Calculated properties

We ran r²SCAN+SOC on half-Heusler RuSbTa and found that its volume is 19 A^3/atom. When Mo6S8Sn (R-3) is calculated with GFN1-xTB (tight binding), the volume is 19 A^3/atom. Measurements on Mo6S8Sn (R-3) find a volume of 18.39 Å³/atom (diffraction). We ran PBEsol on Fe5Mn (P-3m1) (+0.75% (0001) biaxial strain) and found that its volume is 11 A^3/atom. When N2Re3S3 (P-62m) is calculated with PBE, the volume is 13 A^3/atom. When ordered ZnSe0.5Te0.5 (P3m1) is calculated with PBE, the volume is 27 A^3/atom. We ran PBEsol on LiAu3 (Pm-3m) (remark: doubtful) and found that its volume is 16 A^3/atom. In experiments on it, the volume is 15.68 Å³/atom (diffraction). We ran SevenNet-l3i5 (machine-learned potential) on ordered Sc0.75In0.25N (C2/c) and found that its volume is 12 A^3/atom. When O9Pb2SnTi3 (P4/mmm) (under 8 GPa) is calculated with LDA, the volume is 11 A^3/atom. We ran non-SCC DFTB (tight binding) on silica (SiO2) (Pna21) (under uniaxial strain of +3.6% in the [010] direction) and found that its volume is 14 A^3/atom. Measurements on unstrained SiO2 (P3221) find a volume of 12.55 Å³/atom (diffraction). We ran PBEsol on AgCuAl4 (P4/mmm) (at 2.5 GPa) and found that its volume is 17 A^3/atom. We ran PBE+U on Mn3O16P4Sn (Pm) and found that its volume is 13 A^3/atom. We ran PET-MAD-S 1.6 (machine-learned potential) on AlAs2In2P (I-4m2) and found that its volume is 26 A^3/atom. When ZrWSe5 (I4mm) is calculated with PET-OMat-S (machine-learned potential), the volume is 41 A^3/atom. We ran PBEsol on Ba2S6TiZr (P-3m1) and found that its volume is 23 A^3/atom. When C2HfW3 (P63/mmc) is calculated with PET-OMAD-S (machine-learned potential), the volume is 13 A^3/atom. We ran r2SCAN on CuPt-ordered InP0.5As0.5 (under uniaxial strain of -0.5% in the [0001] direction) and found that its volume is 27 A^3/atom. When ordered Mo0.75W0.25S2 (Imm2) (+1% (010) biaxial strain) is calculated with PET-OMAD-S+D3(BJ) (machine-learned potential), the volume is 17 A^3/atom. We ran PBE on D022 titanium trialuminide (I4/mmm) and found that its volume is 16 A^3/atom. When Sr2SnTiO6 (P4/mmm) is calculated with SevenNet-l3i5 (machine-learned potential), the volume is 13 A^3/atom. When Ag3Bi2S6Sb (P-3m1) (under 3 GPa) is calculated with RPBE+D3, the volume is 21 A^3/atom. When AgCoOS (R3m) is calculated with MACE-MPA-0 (machine-learned potential), the volume is 13 A^3/atom. We ran PBE on MoSi6TiV (P2) and found that its volume is 13 A^3/atom. When TeGeO4 (Cmmm) is calculated with SevenNet-l3i5 (machine-learned potential), the volume is 12 A^3/atom. When O4TaW (P-421m) is calculated with PBE, the volume is 12 A^3/atom.